compound & space group & case & method & result & experimental value \\
\hline
HfSe2 & - & sheet & r²SCAN & calculated E$_{gap}$ 1.0 eV & - \\
SiO2 & P212121 & +0.75% biaxial strain in the (100) plane & non-SCC DFTB (tight binding) & E$_{strained}$ − E$_{unstrained}$ 0.333 meV per atom; mean in-plane normal stress in the tension-positive convention 0.532 GPa & - \\
edgarbaileyite (Hg$_6$Si$_2$O$_7$) & - & +1% biaxial strain parallel to (010) & PBEsol & first-shell Hg bond distance (max.) 2.177 Å; strain perpendicular to the (010) plane -1.891 % & - \\
MoIr & P$\bar{6}$m2 & - & RPBE & volume 15 Å³ per atom & MoIr (Pmma): volume = 14.64 Å³/atom (diffraction) \\